Ga5AlP4As2 (P3m1) by GGA-PBEsol => formation enthalpy -0.22 eV/atom
MoWS6 (P4mm) by DFT-LDA (remark: doubtful: it includes the strain energy of another functional's geometry) => formation enthalpy -0.15 eV/atom
Sn2Si6C7Ge (P3m1) by MACE-MPA-0 (machine-learned potential) => formation enthalpy 0.19 eV/atom
InGa5P2As4 (Pm) by PET-OMAD-S (machine-learned potential) => formation enthalpy -0.30 eV/atom
Ba2ZrTiO6 (P4/mmm) by GGA-PBE => formation enthalpy -3.18 eV/atom
ordered Sn0.25Ge0.75O2 (C2/m) by GGA-PBE => formation enthalpy -1.59 eV/atom
BaAlSi (P-6m2) by vdW-DF2 => formation enthalpy -0.51 eV/atom
Zr5C2N3 (R-3m) by revPBE (remark: doubtful: it includes the strain energy of another functional's geometry) => formation enthalpy -1.37 eV/atom
Ba3TaRu2O9 (P4/mmm) by DFT-LDA (remark: not the ground state; doubtful: it includes the strain energy of another functional's geometry) => formation enthalpy -2.68 eV/atom
Li5ZrNAs2 (P4/mmm) by GGA-PBEsol => formation enthalpy -0.78 eV/atom
HfWRu2 (Pmmm) by GGA-PBEsol => formation enthalpy -0.17 eV/atom
K2CaZnF6 (P4/mmm) by DFT-LDA (remark: doubtful: it includes the strain energy of another functional's geometry) => formation enthalpy -3.16 eV/atom
Pb2ZrNbO6 (P4mm) by GGA-PBEsol => formation enthalpy -2.29 eV/atom
cubic SnTiO3 by SevenNet-l3i5 (machine-learned potential) => formation enthalpy -2.18 eV/atom
Mo2S3Se (P-6m2) by PBE+D3(BJ) => formation enthalpy -0.92 eV/atom
PtSi (P213) by PW91 => formation enthalpy -0.43 eV/atom; vs experiment: PtSi (Pnma): formation enthalpy = -120 kJ/mol (298.15 K)